HfWAl (P-6m2, hexagonal) / DFT (PBEsol) / cell volume per atom 17.3 Å^3/atom
SnSiO4 (Cmmm), -1.2% biaxial strain in the (010) plane / MACE-MPA-0 (machine-learned potential) (remark: without LO-TO splitting) / highest-frequency Γ mode without LO–TO splitting 836 cm-1
Sc2GaAlO6 (Cm, monoclinic) / GLLB-SC / average electron effective mass 0.49 m_0
Cu3Au-type PdAu3, uniaxial [001] strain of -1.5% / EAM (force field) / elastic strain energy 0.608 meV atom⁻¹ / applied uniaxial stress (σ > 0 for tension) -0.778 GPa
Mn3Fe3Sn2 (P-6m2, hexagonal) / DFT (PBE) / cell volume per atom 13.9 Å^3/atom
LaScO3 (P21/m) / RPBE (remark: doubtful) / harmonic mean of the directional hole effective masses 2.198 m_0
W2NbCrN4 (P3m1), +2% biaxial strain in the (0001) plane, other dimensions held / r2SCAN+SOC / electronic density of states near the Fermi level (within about 0.4 eV) 0.505 states/eV per atom
Nb2TiCrN4 (P2/m, monoclinic) / DFT (PBE) / formation energy from the elements -0.99 eV per atom
Pb4Sb2S5Te2 (R-3m), -0.8% uniaxial strain along [1-100] / rev-vdW-DF2 / elastic strain energy 0.351 meV atom⁻¹ / applied uniaxial stress (σ > 0 for tension) -0.486 GPa
marcasite FeS2 / DFT-LDA (remark: without LO-TO splitting) / highest-frequency Γ mode without LO–TO splitting 494 cm-1 [measured: highest zone-centre phonon 455 cm⁻¹ (Raman scattering)]
ordered ZnSe0.5Te0.5 (R3m, rhombohedral), uniaxial [0001] strain of +3% / DFT-LDA / elastic strain energy 6.442 meV atom⁻¹ / applied uniaxial stress (σ > 0 for tension) 2.820 GPa
body-centered cubic W, biaxially strained by -4.5% in the (001) plane / DFT (PBE) / cell volume per atom 15.3 Å^3/atom [measured: unstrained W (Im-3m): volume 15.85 Å³/atom (diffraction)]
PrFe2GaBi (I4mm) / DFT-LDA (remark: 4f moments left out) / electronic density of states near the Fermi level (within about 0.2 eV) 1.112 states/eV per atom / spin polarization near the Fermi level -46.46 % / largest single-site spin moment (m_max) 0.781 μB
TiNb3CN3 (P4/mmm), +2% biaxial strain in the (001) plane / DFT (PBEsol) / avg. in-plane stress (+ = tension) 12.37 GPa
ZnHgSTe (Pmm2, orthorhombic) / r2SCAN meta-GGA / formation energy from the elements -0.42 eV per atom
SnWO5 (I4mm, tetragonal) / r2SCAN+D3(BJ) / cell volume per atom 18.4 Å^3/atom